First-principles data

Li2TiCrS4 in P2/m by SCAN (remark: doubtful: it includes the strain energy of another functional's geometry) -> energy of formation -1.48 eV per atom
AlNi₂Pd in No. 123 by rMS-RPBEl -> energy of formation -0.51 eV per atom
LaIrSn3 in I4mm by vdW-DF-cx -> energy of formation -0.53 eV per atom
Cd₄PbTe₄Se in No. 44 by DFT-HSE06 -> computed band gap 1.87 eV
Ti₂HfC₃ in No. 156 by DFT-PBEsol -> density of states within about 0.4 eV of the Fermi level 0.128 states/eV per atom, shear modulus (Hill average) 75.98 GPa, Young's modulus (Hill average) 202.2 GPa, elastic constant C11 258.4 GPa, elastic constant C12 208.1 GPa, elastic constant C13 93.96 GPa
Nb₂Mg₂S₇ in No. 12 by PET-OMat-S (machine-learned potential) -> volume 25.2 Å³ per atom
Zn₄HgTe₅ in No. 119 by DFT (LDA) (remark: doubtful: it includes the strain energy of another functional's geometry) -> energy of formation -0.30 eV per atom
Hf3Pt3Ge2C in I-4m2 by DFT-HSE06 -> volume 18.2 Å³ per atom
cristobalite-type PNO in No. 24, biaxially strained by -3% in the (010) plane by DFT-r2SCAN -> computed band gap 5.61 eV
Ti₂WS₅Te in No. 156 by rVV10 -> density 5.159 g/cm³, mean distance to the nearest neighbour 2.490 Å, lattice constant a 3.352 Å, lattice constant c 18.77 Å, mean distance from the Ti site to its 6 nearest neighbours 2.537 Å
CoRuCaSi₂ in No. 119 by DFT-r2SCAN -> volume 15.9 Å³ per atom
TiNbN in No. 157 by DFT-PBEsol -> density of states within about 0.2 eV of the Fermi level 0.469 states/eV per atom, shear modulus (Hill average) 124.6 GPa, Young's modulus (Hill average) 320.1 GPa, elastic constant C11 418.2 GPa, elastic constant C12 173.3 GPa, elastic constant C13 154.0 GPa
Al₂CO in No. 122 by DFT-r2SCAN -> hole mass (harmonic mean over directions) 1.308 m_e, shear modulus (Hill average) 89.89 GPa, Young's modulus (Hill average) 228.9 GPa, elastic constant C11 215.1 GPa, elastic constant C12 152.8 GPa
TaAlBa₂O₆ in No. 225, uniaxially strained by +1.5% along [001], zero transverse strain by PET-OMAD-S+D3(BJ) (machine-learned potential) -> energy relative to the unstrained cell 2.290 meV/atom, uniaxial stress, positive in tension 3.844 GPa
Ga₂BAs₃ in No. 156 by PET-OMat-S (machine-learned potential) -> volume 20.4 Å³ per atom
Sc₂SeS₂ in No. 6 by optB88-vdW (remark: doubtful: it includes the strain energy of another functional's geometry) -> energy of formation -2.01 eV per atom
Pt₂Ge in No. 194, keeping the Ni₂Ge lattice by DFT (LDA) -> density of states within about 0.2 eV of the Fermi level 0.421 states/eV per atom
Ga₄CdZnO₈ in No. 12 by MACE-MPA-0 (machine-learned potential) -> volume 11.3 Å³ per atom
WSc₂B₆ in No. 191 by DFT (LDA) -> energy of formation -0.88 eV per atom
SnCdNaKS₄ in No. 82 by DFT-PBEsol -> hole mass (harmonic mean over directions) 0.836 m_e, shear modulus (Hill average) 9.94 GPa, Young's modulus (Hill average) 26.49 GPa, elastic constant C11 64.53 GPa, elastic constant C12 27.04 GPa
Heusler SnCo₂Ti by DFT-PBEsol -> density of states within about 0.2 eV of the Fermi level 0.393 states/eV per atom, mean Fermi velocity 2.755 10⁵ m/s, spin polarisation near the Fermi level 38.02 %, largest spin moment on one atom 1.033 μB [experiment: ordered moment = 1.03 μB (for Co, Moment per Co)]
InZnPtBa in No. 8 by PET-OMat-S (machine-learned potential) -> volume 27.3 Å³ per atom
Ag₅Pd in No. 65 by DFT-r2SCAN -> volume 16.8 Å³ per atom
InAg₂Ca in No. 225 by PET-OMAD-S (machine-learned potential) -> volume 20.7 Å³ per atom